| compound | space group | case | theory | electron affinity χ [eV] | measured |
|---|---|---|---|---|---|
| (001) rock-salt RbBr surface | Fm-3m | d_slab = 10.2 Å | DFT-PBEsol | 1.57 | - |
| orthorhombic GeSe | - | two-dimensional (2D) nanosheet, 4-layer | DFT-r2SCAN | 3.71 | GeSe (Pnma): electron affinity = 4.27 eV (ionisation energy less the band gap) |
| (001) cubic Na3AsS4 surface | I-43m | d_slab = 17.5 Å | DFT-PBEsol | 4.38 | - |
| (11-20) wurtzite MgO surface | - | d_slab = 6.6 Å | DFT-PBEsol | 2.63 | MgO (Fm-3m): electron affinity = 1 eV |
| (11-20) trigonal ordered Mg0.25Zn0.75O surface | P3m1 | d_slab = 8.2 Å | PBEsol+D3(BJ) | 4.06 | - |
| monoclinic ordered W0.5Mo0.5SeTe | Pm | two-dimensional (2D) nanosheet, 1L nanosheet | PBE0@PBE | 3.00 | - |
| (001) tetragonal HfGeO4 surface | I4_1/a | d_slab = 10.4 Å | HSE06@PBE | 3.23 | - |
| (10-10) hexagonal CdTe surface | - | d_slab = 8.1 Å | r2SCAN+rVV10 | 3.88 | CdTe (zinc blende, F-43m): electron affinity = 4.3 eV |
| ZrO2 | - | film with its surfaces parallel to the (001) planes, film thickness ~14 Å | DFT-PBE | 2.82 | - |
| (001) alpha-cristobalite SiO2 surface | P4_12_12 | d_slab = 8.9 Å | r2SCAN+D4 | 4.30 | SiO2 (amorphous): electron affinity = 0.9 eV (298 K) |
| (100) orthorhombic CsCNO surface | Pnma | d_slab = 11.7 Å | DFT-PBE | 0.92 | - |
| (11-20) rhombohedral ordered Ga0.5Al0.5P surface | R3m | d_slab = 7.7 Å | DFT-PBE | 4.17 | - |